Computed values

formula & symmetry & case & measured & functional & volume [Å^3/atom] \\
\hline
rhombohedral BaTiO$_3$ & - & - & volume 12.85 Å³/atom (diffraction) & PET-OMat-S (machine-learned potential) & 13.6 \\
AlB$_2$ & P6/mmm & - & - & DFT-LDA & 8.2 \\
LiTaO$_2$ & P6$_3$/mmc & - & - & r2SCAN meta-GGA & 9.5 \\
Heusler FeCo$_2$Si & - & - & - & DFT-LDA & 10.3 \\
ZrTe & P$\bar{6}$m2 & - & volume 23.68 Å³/atom (diffraction) & WC & 23.3 \\
PtMg3 & Pm-3m & - & PtMg3 (P63/mmc): volume 18.87 Å³/atom (diffraction) & r2SCAN meta-GGA & 17.6 \\
BiSeCl & P63mc & - & - & DFT-LDA & 27.8 \\
InBiSe$_2$ & R$\bar{3}$m & - & - & HSE06 hybrid DFT & 28.8 \\
FeCoRuGe & P3m1 & m/n superlattice, m = 3, n = 3 & - & PET-OMat-S (machine-learned potential) & 12.7 \\
Hf$_2$Nb$_2$C$_2$SeS & P3m1 & m/n superlattice, m = 2, n = 2 & - & GGA-PBEsol & 14.3 \\
CrFe$_2$Co & I$\bar{4}$m2 & - & - & PET-OMat-S (machine-learned potential) & 11.2 \\
Bi4Se2S & R-3m & - & - & rVV10 & 31.0 \\